First-principles data

Experiment gives NiAs (P63/mmc) a volume of 14.07 Å³/atom (diffraction). PET-OMat-S (machine-learned potential) gives niccolite (nickel arsenide) a volume of 14.4 Å³ per atom.

rVV10 predicts that a selenium-for-chlorine substitution in vanadium(III) oxychloride (Pmmn) (+1.5% equibiaxial strain parallel to (001), Se doping level 12.5%) has a net spin moment of the cell of 15 μB and a largest spin moment on one atom of 1.550 μB.

vdW-DF-cx predicts that ordered SnS0.5Se1.5 (P21/m) has a theoretical widest gap near the Fermi level of 0.476 eV and a theoretical gap between filled and empty levels of 0.476 eV.

PBE predicts that Al substituting for Si (next to 6 Co, 1 Ru and 6 Si) in RuCo3Si4 (R3) (12.5% Al) has a density of states within about 0.4 eV of the Fermi level of 0.510 states/eV per atom, a spin polarisation near the Fermi level of -32.99 %, a net spin moment of the cell of 2.932 μB and a largest spin moment on one atom of 0.472 μB.

SevenNet-l3i5+D3(BJ) (machine-learned potential) gives InGaAl2O6 (R3) a transverse speed of sound in a polycrystal of 4.282 km/s and an elastic Debye temperature of 663.2 K.

PBEsol predicts that Ni2InSb (Pmn21) has a volume of 16.0 Å³ per atom.

Experimentally, MoS2 (2H monolayer, P63/mmc) has an ionisation energy of 6.02 eV (monolayer, UPS). HSE06 gives a sheet of rhombohedral molybdenum disulphide (thickness of 3 layers) (remark: doubtful) an ionization potential of 5.56 eV.

PBE+D3(BJ) gives a sheet of BiSbSe3 (R3m) (thickness of 3 layers) a cleavage energy of 0.41 J/m².

PBEsol predicts that RhPtAl2(1 1 0) (P4/mmm) (6.6 Å slab) (remark: doubtful: it includes the strain energy of another functional's geometry) has a surface energy of 1.45 J/m².

PBE gives Ga4P3N (P-43m) an energy of mixing from GaP and GaN in the F-43m structure of 150.0 meV/atom.

HSE06@PBE gives In3Al2P3As2(0 1 0) (Cm) (4.1 Å slab) a theoretical band gap of 2.51 eV.

PBE predicts that a tantalum-for-molybdenum substitution (site 3 of 3) in WMo3S6Se2 (Cm) (sublattice concentration 1/6) (remark: doubtful: it includes the strain energy of another functional's geometry) has a substitution energy of -0.49 eV.